AcPd (Cmcm, No. 63) by PBEsol => logarithmic mean energy of the phonons that couple 7.6 meV, product of λ and the phonons' mean square energy 25 meV²
FeLi2O3 (Immm, No. 71) by r²SCAN+U => volume 8.3 Å³ per atom
AlBr3Y3 (Pm-3m, No. 221) by r²SCAN => phonon-limited resistivity at 300 K along the best direction in r2SCAN 29.34 μΩ cm, ratio of the highest to the lowest resistivity by direction in r2SCAN 1, phonon-limited resistivity at 77 K by Ziman's formula 4.82 μΩ cm, rise of the phonon-limited resistivity with temperature at 300 K in r2SCAN 0.36 % per K, Drude lifetime of the electrons at 300 K in r2SCAN 21.0 fs, plasma energy in r2SCAN 2.82 eV
La3GeN (Pnma) by r²SCAN => spin polarisation of the current, negative for the minority spin 21 %, lowest plasma frequency of any direction 1.47 eV, highest plasma frequency of any direction 2.38 eV, resistivity times mean free path 36.3 10⁻¹⁶ Ω m², resistivity times mean free path, along the best axis 23.1 10⁻¹⁶ Ω m², resistivity times mean free path, along the worst axis 52.5 10⁻¹⁶ Ω m²
cesium hexaiodohafnate (Cs2HfI6) (Fm-3m, No. 225) by r²SCAN+rVV10 => computed band gap 2.41 eV
ZrSi2-type hafnium disilicide by r²SCAN+rVV10, from the optical spectrum => plasma energy of the free electrons 3.95 eV; vs measured: plasma energy 1.5 eV (Drude parameters from optical data collated by Nava et al.)
B4TaTi (P6/mmm, No. 191) by phonons alone in PBEsol, at 300 K => mean free path of electrons at 300 K 17.7 nm
Pd2Si2Y (I4/mmm, No. 139), wavelength: 800, thickness: 10 by PBEsol => least plasma energy over polarisations 4.63 eV, ratio of the second-greatest to the greatest of the three principal plasma energies 0.69, reflectance at 800 nm 65 %, plasmonic quality −ε1/ε2 at 800 nm 0.64, lightness L* 76, redness a* -1
CdO8P2Si (C2/m, No. 12) by r²SCAN => volume 10.9 Å³ per atom
KBa2Pt3Sb3 (P63/mcm) by r²SCAN+rVV10 => formation energy -0.84 eV per atom
Cs2O6SbV (P2_1/m, No. 11) by r²SCAN => computed band gap 3.28 eV
NaHS (R3m) by r²SCAN => magnetic moment 0.00 μB per atom
AlCOSc (P6_3mc, No. 186) by r²SCAN => volume 11.6 Å³ per atom; vs measured: AlCOSc (R-3m): volume 11.55 Å³/atom (293 K, diffraction)
K2PtTe (Cmcm, No. 63) by r²SCAN+rVV10 => density 5.61 g/cm³, cohesive energy 3.35 eV/atom
Ba2N (P-31m) by time-dependent LDA => main peak of electron energy loss by TDDFT 26.0 eV
CaFHO (Pmn2_1, No. 31) by the Bethe-Salpeter equation (on r²SCAN's bands, from G0W0's gap) => computed photon energy of the first bright exciton (counted from G0W0's gap) 7.38 eV
NaPb4CuTe5 (I-4) by r²SCAN => electron effective mass 0.30 electron masses
L12 Fe3Ga by r²SCAN => density 8.16 g/cm³, energy above competing phases -26 meV/atom, cohesive energy 4.33 eV/atom, states at Fermi level 0.39 per eV per atom
BrIIn2 (P4/mmm, No. 123) by r²SCAN+rVV10, averaged at 300 K => mean hole mass 0.26 mₑ
CV2Zn MAX phase by r²SCAN => phonon-limited resistivity at 300 K 57.4 μΩ cm
GaInS3 (P3m1, No. 156) by r²SCAN+rVV10 => density 4.25 g/cm³, energy above competing phases 22 meV/atom, cohesive energy 3.76 eV/atom
BaP2Pd2 (P4/mmm, No. 123) by PBEsol => phonon-limited resistivity at 300 K along the best direction 16.87 μΩ cm, ratio of the highest to the lowest resistivity by direction 3.14, phonon-limited resistivity at 77 K by Ziman's formula 3.60 μΩ cm, rise of the phonon-limited resistivity with temperature at 300 K 0.37 % per K, Drude lifetime of the electrons at 300 K 12.5 fs, plasma energy in PBEsol 4.24 eV
AuSiY (P6_3/mmc, No. 194) by r²SCAN => volume 20.7 Å³ per atom; vs measured: AuSiY (P63mc): volume 20.03 Å³/atom (diffraction)
CsI3Sc (P6_3/mmc, No. 194) by r²SCAN => formation energy -1.54 eV per atom